DFT results

TiNiAl2 [P4/mmm], (110) surface, 4.0 Å film; HSE; D(E) averaged from about 0.2 eV below to about 0.2 eV above E_F 0.248 states/eV per atom; spin polarization P close to the Fermi level -17.10 %; largest on-site spin moment 0.846 Bohr magnetons
TaTi2C2Si [P-3m1], neutral antisite Si on the C sublattice (next to 3 Ta and 3 Ti), 48-atom cell; r²SCAN; D(E) averaged from about 0.4 eV below to about 0.4 eV above E_F 0.266 states/eV per atom
2H-ScCuO2 [P63/mmc]; vdW-DF-cx; calculated width of the largest electronic gap close to E_F 2.444 eV; calculated electronic gap between occupied and empty levels 2.444 eV [measured: ScCuO2 (phase not stated): band gap 3.5 eV]
WZ InAs; HISS; calculated band-gap energy 0.84 eV [measured: InAs (wurtzite, P63mc): band gap 0.44 eV (nanostructure, 300 K, polarized photocurrent spectroscopy)]
intermetallic Ca2NiZn7 [C222], Au at the Zn position (site 2 of 5), 1 in 21; r²SCAN; lattice constant a 5.741 Å; b-axis length 5.791 Å; c 10.80 Å; ⟨d⟩ from the doped site to its 4 NNs 2.596 Å; atomic volume change ΔΩ/Ω_0 0.621 %
MgScZnIn [F-43m], (110) surface, 16.8 Å film; HISS; D(E) averaged from about 0.2 eV below to about 0.2 eV above E_F 0.354 states/eV per atom
WTi5C4Si2 [P3m1], Ga substituting for Si (next to 6 Ti), 1 in 8; HSE; substitutional energy 0.04 eV
InAlSe3 [Cc], Ge substituting for In, 1 in 6; rVV10 (remark: doubtful); net spin magnetization integrated over the cell 0.420 Bohr magnetons; largest on-site spin moment 0.059 Bohr magnetons
rock-salt BaPo(110), 12.5 Å film; HSE; electron affinity 2.38 eV
palladium gold telluride Pd2AuTe6 [P-31m], neutral Te-site vacancy, 27-atom cell; LDA (remark: doubtful: the cells may differ in a second way, such as a distortion that only some of them made, so their differences needn't come from the stated change); D(E) averaged from about 0.4 eV below to about 0.4 eV above E_F 0.468 states/eV per atom
intermetallic Ti2Pt9Pd [P4/mmm], Ni at the Pt position (site 2 of 4), 1 in 18; MACE-MPA-0 (machine-learned potential); substitutional energy 0.40 eV
tantalum sulfide TaS2, 2D sheet; r²SCAN+SOC; D(E) averaged from about 0.4 eV below to about 0.4 eV above E_F 0.453 states/eV per atom